DFT results

tetragonal PdMn3Ti4 (space group P4/mmm, tetragonal) by DFT (r2SCAN) (remark: doubtful) -> volume 14.1 Å³/atom
cubic As (space group Pm-3m, cubic) by vdW-DF3-opt2 -> volume 20.3 Å³/atom; vs experimental value: As (R-3m): volume = 21.30 Å³/atom (4 K, diffraction)
tetragonal FeMnSe2 (space group P-4m2, tetragonal) by DFT (LDA) (remark: doubtful) -> volume 17.2 Å³/atom
monoclinic AlCd2AgSe4 (space group Cm, monoclinic) by AM05 -> volume 26.3 Å³/atom